First-principles data

revPBE predicts that B2 CoAl (space group Pm-3m) has an atomic volume of 11.8 A^3/atom. r2SCAN-L gives Hg3AsS4Cl (space group P63mc) an atomic volume of 25.3 A^3/atom. DFT-PBE gives CsB3O5 (space group P2_12_12_1) a computed E_g of 5.27 eV. When it is measured, the optical gap is 7.42 eV (absorption edge). rVV10 gives ZrCl3 (space group P63/mcm) a spin magnetic moment of Zr of 0.00 μ_B. HSEsol predicts that α-Bi2O2(SeO3) has a lattice parameter along the a axis of 11.385 Å, a lattice constant b of 16.235 Å and a c-axis length of 5.441 Å. Experiment gives it a = 11.425, b = 16.244, c = 5.487 Å (293 K, diffraction, on the paper's own axes). DFT-PBEsol gives VCl3 (space group R-3) a lattice parameter along the a axis of 5.911 Å and a c-axis length of 18.275 Å. In the lab, it shows a = 6.01, c = 17.34 Å (single crystal). BEEF-vdW gives tetragonal WSi2 (space group I4/mmm) a compression modulus of 222 GPa. In experiments on it, the bulk modulus is 222 GPa. DFT (r2SCAN) gives monoclinic NiP2 (space group C2/c) a lattice parameter along the a axis of 6.479 Å, a lattice constant b of 5.572 Å, a c-axis length of 5.593 Å and an angle β between lattice vectors a and c of 119.14 °. As measured, it has a = 6.374, b = 5.616, c = 5.629 Å (single crystal, 100 K, single-crystal X-ray diffraction, on the paper's own axes).